Simulation summary

Formula & Symmetry & Case & Theory & Remark & Result & experiment \\
\hline
BaLaSn2N3 & Cmcm & - & r2SCAN meta-GGA & - & calculated E_g 0.18 eV & - \\
Nb8Si & Immm & - & r2SCAN meta-GGA & - & density ρ 8.11 g/cc; energy above the lowest-energy combination of other phases 8 meV per atom; crystal binding energy relative to isolated atoms 6.45 eV atom⁻¹; total DOS at the Fermi energy 0.94 per eV per atom & - \\
BaLa3As3S & P4/mmm & - & r2SCAN meta-GGA & - & total magnetic moment per atom 0.00 μB per atom & - \\
triiron tetrasulfide & Aem2 & - & r2SCAN+rVV10 & - & maximum local magnetic moment 3.51 μB; magnetisation μ_0M 0.00 T; spin polarization ratio at the Fermi energy (absolute value) 0.00 %; ferromagnetic stabilization energy relative to the lowest competing magnetic order -249.6 meV per magnetic atom & Fe3S4 (Fd-3m): ordered moment 3 μB (for Fe, 10 K, neutron powder diffraction), saturation moment per atom 0.5343 μB (powder, 5 K, magnetometry) \\
LaPtNbO6 & P21/c & - & r2SCAN meta-GGA & - & density ρ 7.50 g/cc; crystal binding energy relative to isolated atoms 6.12 eV atom⁻¹ & - \\
Co3Si & P63/mmc & - & r2SCAN meta-GGA & - & total magnetic moment per atom 0.99 μB per atom & - \\
Ca5Ti3Se11 & P1 & no spin & r2SCAN meta-GGA & - & density ρ 4.09 g/cc; crystal binding energy relative to isolated atoms 4.50 eV atom⁻¹; total DOS at the Fermi energy 0.171 per eV per atom & - \\
Ti5W3In2 & P63/mmc & - & r2SCAN meta-GGA & - & total magnetic moment per atom 0.00 μB per atom & - \\
Mg5P2Te2 & R-3m & - & r2SCAN+rVV10 & - & density ρ 3.54 g/cc; energy above the lowest-energy combination of other phases 141 meV per atom; crystal binding energy relative to isolated atoms 3.12 eV atom⁻¹ & - \\
Sr3RuCu2 & P63/mcm & - & r2SCAN meta-GGA & - & total magnetic moment per atom 0.00 μB per atom & - \\
CdZn2TeSe2 & Cc & (22-1) surface plane & r2SCAN+rVV10 & - & surface energy γ 0.60 J m⁻² & - \\
BaTi3Ga5 & P6/mmm & - & r2SCAN meta-GGA & - & formation energy -0.38 eV atom⁻¹ & - \\
HgSbSe & R-3m & - & r2SCAN+D4 & - & density ρ 7.41 g/cc; energy above the lowest-energy combination of other phases 142 meV per atom; total DOS at the Fermi energy 0.24 per eV per atom & - \\
La4Mn3AlSi4B12 & C222 & - & r2SCAN meta-GGA & - & total magnetic moment per atom 0.00 μB per atom & - \\
Fe2O3 & Pna21 & - & r2SCAN+U+rVV10 & - & density ρ 5.01 g/cc; energy above the lowest-energy combination of other phases 41 meV per atom & Fe2O3 (maghemite): density 5 g/cm³ (approximate, natural mineral) \\
ZrMnBe2B2 & P-3m1 & - & r2SCAN meta-GGA & - & density ρ 5.23 g/cc; energy above the lowest-energy combination of other phases 217 meV per atom; crystal binding energy relative to isolated atoms 5.25 eV atom⁻¹; total DOS at the Fermi energy 0.36 per eV per atom & - \\
BaFe2GeSe6 & P1 & - & r2SCAN+rVV10 & - & average volume per atom 25.7 Å^3/atom & - \\
Li2CoO2 & I41/acd & - & r2SCAN+U & - & formation energy -1.70 eV atom⁻¹ & - \\
KCuNiF6 & Pnma & - & r2SCAN+U & - & shear modulus of elasticity 32 GPa; E 72 GPa & - \\
Cu2AuAsS4 & I-42m & - & r2SCAN+rVV10 & - & average volume per atom 19.0 Å^3/atom & - \\
MgMn3Te4 & P4/nmm & - & r2SCAN+rVV10 & - & shear modulus of elasticity 16 GPa; E 39 GPa & - \\
Li16FeTi6NbSi8O39(O2) & Pm & - & r2SCAN meta-GGA & - & shear modulus of elasticity 61 GPa; E 154 GPa & - \\
Mn2SiO6 & Pbcn & - & r2SCAN+U & - & E(lowest collinear) − E(spin spiral) 0.4 meV per magnetic atom & - \\
Ba3Sn3Bi4 & P21/m & - & r2SCAN meta-GGA & - & formation energy -0.64 eV atom⁻¹ & - \\
Mg3O2(TeO3) & Pmn21 & - & r2SCAN+rVV10 & - & density ρ 4.16 g/cc; energy above the lowest-energy combination of other phases 147 meV per atom; crystal binding energy relative to isolated atoms 4.76 eV atom⁻¹ & - \\
BaCdO2 & I-42d & (101) surface plane & r2SCAN meta-GGA & perhaps lowered by a distortion & surface energy γ 0.69 J m⁻² & - \\
CaTa2Ni4 & I4/mmm & - & r2SCAN meta-GGA & - & density ρ 10.01 g/cc; energy above the lowest-energy combination of other phases 279 meV per atom; crystal binding energy relative to isolated atoms 5.23 eV atom⁻¹; total DOS at the Fermi energy 0.62 per eV per atom & - \\
Rb2CrS2 & Immm & - & r2SCAN+rVV10 & - & shear modulus of elasticity 19 GPa; E 47 GPa & - \\
Cu3CdMnAsO6 & C2 & - & r2SCAN+U & - & shear modulus of elasticity 40 GPa; E 110 GPa & - \\
Ag2IrGa & P4mm & - & r2SCAN meta-GGA & - & average volume per atom 15.8 Å^3/atom & - \\
YScAl2O6 & C2/c & - & HSE06 hybrid DFT & - & calculated E_g 6.54 eV & - \\
Cu2HgO3 & C2/c & - & HSE06 hybrid DFT & - & calculated smallest valence-to-conduction band separation at the same k-point 2.59 eV & - \\